Simulation summary

With AM05, we obtain for Fe2GeS2Se [Pc] (-0.8% uniaxial strain along [001]) an effective mass of electrons of 1.12 m0. Calculations on trigonal HfAlN [P31m] with PBE yield a volume of 13.4 Å³/atom. Calculations on trigonal Tl6MnGe2F18 [P-3m1] with PBE+U yield a magnetic moment per atom of 0.11 Bohr magnetons per atom. Calculations on rhombohedral TiFe3O6 [R3] (-1% biaxial strain in the (0001) plane) with PBE yield an average DOS within approximately ±0.2 eV of the Fermi level of 0.592 states/eV per atom, a spin polarization near the Fermi level of -62.83 %, a maximum local spin moment of 3.571 μ_B, an E_strain of 2.365 meV/atom and a direction-averaged in-plane stress σip (positive for tension) of -3.145 GPa. Calculations on trigonal ordered ZnSe0.5Te0.5 [P3m1] (+2% biaxial strain in the (0001) plane) with Stillinger-Weber (force field) (remark: without LO-TO splitting) yield a top zone-centre optical mode of 306 1/cm. With GFN1-xTB (tight binding), we obtain for SnSi3 [P-4m2] (-3% biaxial strain in the (001) plane) (remark: without LO-TO splitting) a top zone-centre optical mode of 477 1/cm. With r2SCAN, we obtain for CoAgAl2 [P4/mmm] (-1% uniaxial strain along [001]) (remark: without LO-TO splitting) a top zone-centre optical mode of 367 1/cm. Calculations on Al3PAs2 [Cc] with PBE yield a direction-averaged hole mass mh (harmonic mean) of 0.279 m0. Calculations on rhombohedral ordered AlAs0.5Sb0.5 [R3m] (-2% uniaxial strain along [11-20]) with PBEsol (remark: without LO-TO splitting) yield a top zone-centre optical mode of 358 1/cm. Calculations on hexagonal SiPb [P63mc] (at 2 GPa) with LDA yield a volume of 27.6 Å³/atom. Calculations on a two-dimensional crystal of HfVSe2Te2 (+2% uniaxial strain along a shortest lattice vector, other dimensions held) with PBEsol (remark: doubtful) yield a work function Φ of 5.26 eV. Calculations on trigonal Pd5Hg [P3m1] (+1% biaxial strain in the (11-20) plane) with PBE yield a unit cell dimension a of 2.892 Å, a unit-cell parameter c of 27.52 Å, a mass density of 12.34 g/cm^3, a mean nearest-neighbor separation of 2.795 Å, a d_min(Hg–first shell) of 2.844 Å and a distance from mercury to the furthest atom in its first coordination sphere of 2.914 Å. With revPBE, we obtain for monoclinic Nb2W3C2N3 [Pm] (+3% biaxial strain in the (010) plane) an average DOS within approximately ±0.2 eV of the Fermi level of 0.166 states/eV per atom. Calculations on orthorhombic Ni3BAs [Cmcm] with PBE yield a magnetic moment per atom of 0.00 Bohr magnetons per atom. With PBE, we obtain for rhombohedral KAgBrI [R3m] (at 1.5 GPa) a direction-averaged hole mass mh (harmonic mean) of 0.825 m0. Calculations on orthorhombic ordered Ga0.75Al0.25N [Pmc21] (-3% uniaxial strain along [100]) with PBE yield a distance from nitrogen to the furthest atom in its first coordination sphere of 1.985 Å and an average transverse strain of 0.682 %. Calculations on monoclinic HgPSe3 [C2/m] (-1% biaxial strain in the (001) plane) with PBE+D3(BJ) yield a distance from selenium to the furthest atom in its first coordination sphere of 2.208 Å and a perpendicular strain ε⊥ along the (001) normal of 0.631 %. Calculations on rhombohedral rubidium hexafluoroarsenate(V) [R-3] (at 12 GPa) with PBE yield a volume of 12.6 Å³/atom. Calculations on monoclinic TaW6 [C2/m] with PBEsol (remark: doubtful: the k-mesh, or the interpolation on it, may be too coarse) yield an average DOS within approximately ±0.2 eV of the Fermi level of 0.393 states/eV per atom. With PBE, we obtain for orthorhombic Ni2Pt [Immm] an average DOS within approximately ±0.2 eV of the Fermi level of 1.457 states/eV per atom, a mean carrier speed at the Fermi energy of 2.753 10⁵ m/s, a spin polarization near the Fermi level of -71.82 % and a maximum local spin moment of 0.703 μ_B. With MS2, we obtain for tetragonal ZrNbO4 [P-4m2] an average DOS within approximately ±0.2 eV of the Fermi level of 0.655 states/eV per atom. With PET-OMat-S+D3(BJ) (machine-learned potential), we obtain for trigonal arsenous iodide [P-31m] an E_f of -0.52 eV per atom. In the lab, AsI3 (R-3) shows a formation enthalpy of -13.6 kcal/mol, or -0.147 eV/atom (298 K). With HSE06@PBE, we obtain for monoclinic barium carbonate [C2/m] a computed lowest direct band-gap energy E_dir of 6.165 eV. Calculations on rhombohedral bismuth iron oxide [R3c] (+0.5% biaxial strain in the (0001) plane) with MACE-MPA-0 (machine-learned potential) (remark: not the ground state) yield a volume of 13.2 Å³/atom. In the lab, unstrained BiFeO3 (R3c) shows a volume of 12.46 Å³/atom (298 K, diffraction).